| compound | symmetry | case | functional | remark | result | expt. |
|---|---|---|---|---|---|---|
| Ti2Cu3Ga | Cmmm | - | r²SCAN | doubtful | modulus of rigidity (Hill average) 46.70 GPa; E_Hill 125.4 GPa; Poisson's ratio from the Hill-averaged bulk and shear moduli 0.343; vL (polycrystal) 5.252 km/s; polycrystalline transverse sound velocity 2.567 km/s; Debye temperature from elastic constants 357.0 K | - |
| γ-lead tetragermanate | - | +1.2% uniaxial strain along [100] | HSE06 | - | calculated direct band gap 5.407 eV | - |
| Co5GaC2 | Immm | +0.5% biaxial strain in the (001) plane | PBEsol | - | calculated Eg 0.00 eV | - |
| Pb2Zr3O8 | C2/m | +1.5% biaxial strain in the (010) plane, other dimensions held | HSE06 | - | average nearest-neighbor distance 2.127 Å; minimum distance from O to its nearest neighbors 2.070 Å; maximum first-shell bond length around oxygen 2.313 Å | - |
| BaCaMnZn2As2O2 | I4mm | - | HSE06 | - | calculated Eg 0.00 eV | - |
| La4In5Se13 | Pbam | on the lattice of La4In5S13 | SevenNet-0 (machine-learned potential) | - | modulus of rigidity (Hill average) 15.04 GPa; E_Hill 42.72 GPa; Poisson's ratio from the Hill-averaged bulk and shear moduli 0.420; vL (polycrystal) 4.034 km/s; polycrystalline transverse sound velocity 1.494 km/s; Debye temperature from elastic constants 174.7 K | - |
| Cs2RbVOF5 | I4mm | - | HSE06 | - | calculated Eg 4.15 eV | - |
| TaCr2InB4 | Pmmm | - | r2SCAN+rVV10 | - | average volume per atom 10.1 Å³ per atom | - |
| CaHF (calcium fluoride hydride) | Pmmn | - | PBEsol | - | CBM effective mass 0.70 mₑ | - |
| MgZrTe2 | P63/mmc | at 2 GPa | HSE06 | - | calculated direct band gap 0.763 eV; hole conductivity effective mass (directional harmonic mean) 0.601 mₑ | - |
| CaLaGaGe | Amm2 | on the lattice of CaLaGaSi | LDA | - | density of states N(E) averaged over approximately EF ± 0.2 eV 0.500 states/eV per atom; average vF 3.080 10⁵ m/s | - |
| ScTiGeN | P-3m1 | - | PBEsol | - | density of states N(E) averaged over approximately EF ± 0.2 eV 0.511 states/eV per atom; modulus of rigidity (Hill average) 84.81 GPa; E_Hill 212.5 GPa; elastic stiffness c11 223.3 GPa; elastic stiffness c12 65.06 GPa; elastic stiffness c13 116.9 GPa | - |
| Au6CuAl2 | C2/m | - | PBEsol | - | average volume per atom 15.9 Å³ per atom | - |
| Ca2Ir2Al | Immm | - | vdW-DF-C09 | - | density of states N(E) averaged over approximately EF ± 0.2 eV 0.431 states/eV per atom | - |
| LaCuGe | P-6m2 | +1.5% biaxial strain in the (0001) plane, other dimensions held | vdW-DF3-opt1 | - | calculated Eg 0.00 eV | - |
| ordered Y2Hf1.5Ti1.5O9 | Cm | - | vdW-DF3-opt1 | doubtful | hole conductivity effective mass (directional harmonic mean) 1.400 mₑ | - |
| 51R-SiC | R3m | +3.6% uniaxial strain along [0001], other dimensions held | rSCAN | - | calculated direct band gap 3.517 eV | unstrained SiC (3C, F-43m): smallest direct gap 6.0 eV (298 K) |
| Cs2InBr5 | P4/mmm | on the lattice of Cs2InCl5 | r2SCAN+SOC | doubtful | hole conductivity effective mass (directional harmonic mean) 1.010 mₑ | - |
| CaCu4In2Sn | R-3m | - | PBEsol | - | mass density 7.053 g/cc; average nearest-neighbor distance 2.646 Å; a-axis lattice constant 4.386 Å; unit-cell edge length c 27.25 Å; mean first-shell distance ⟨R⟩ for the Cu site 2.977 Å | - |
| Ni2SSe2 | R-3m | - | LDA | doubtful: it includes the strain energy of another functional's geometry | E_form -0.26 eV atom⁻¹ | - |
| Ag2HgSiOTe3 | Cm | - | HSE06 | - | average volume per atom 28.8 Å³ per atom | - |
| BeCd3Te4 | I-42m | +1.12% shear strain between [100] and [001] | HSE06 | - | average nearest-neighbor distance 2.602 Å; minimum distance from Cd to its nearest neighbors 2.823 Å; maximum first-shell bond length around cadmium 2.860 Å | - |
| UFe4Si4 | I4/m | - | HSE06 | not the ground state | density of states N(E) averaged over approximately EF ± 0.2 eV 0.231 states/eV per atom; spin polarization P close to the Fermi level -16.77 %; maximum spin magnetic moment on a single atom 1.997 Bohr magnetons | - |
| α-NiMoO4 | C2/m | - | r2SCAN+rVV10 | - | maximum spin magnetic moment on a single atom 1.654 Bohr magnetons | ordered moment 1.62 μB (for Ni, 1.5 K, neutron powder diffraction) |
| Co2Pt2Ni3 | C2/m | - | r²SCAN | - | E_form -0.10 eV atom⁻¹ | - |
| CsKGe2Bi2 | P3m1 | - | PET-OMat-S (machine-learned potential) | - | modulus of rigidity (Hill average) 10.10 GPa; E_Hill 25.76 GPa; elastic stiffness c11 31.50 GPa; elastic stiffness c12 12.07 GPa; elastic stiffness c13 13.41 GPa; elastic stiffness c33 31.38 GPa | - |
| NbRu2Al | Fm-3m | - | PBEsol | - | density of states N(E) averaged over approximately EF ± 0.2 eV 0.085 states/eV per atom; modulus of rigidity (Hill average) 125.4 GPa; E_Hill 322.0 GPa; elastic stiffness c11 427.3 GPa; elastic stiffness c12 159.8 GPa; elastic stiffness c44 120.0 GPa | - |
| ordered Mo0.5W0.5RuNi2Si5 | C2 | - | PBEsol | - | average volume per atom 14.1 Å³ per atom | - |
| Be2SbN3 | Cmc21 | - | DD-RSH-CAM | - | calculated direct band gap 3.673 eV | - |
| CdSiO3 (cadmium metasilicate) | R-3 | - | HSE06 | - | calculated Eg 4.15 eV | CdSiO3 (P21/c): band gap 5.1 eV (powder, 10 K, synchrotron UV-VUV luminescence excitation edge) |
| CO2 (carbon dioxide) | R-3c | - | HSE06+D3 | - | a-axis lattice constant 10.08 Å; unit-cell edge length c 12.41 Å; mass density 1.605 g/cc; average nearest-neighbor distance 1.162 Å; minimum distance from C to its nearest neighbors 1.162 Å; maximum first-shell bond length around carbon 1.162 Å | CO2 (cubic, Pa-3): density 1.56 g/cm³ (194 K) |
| Ga2AsBi | I-42d | at 3 GPa | SCAN | - | average volume per atom 25.6 Å³ per atom | - |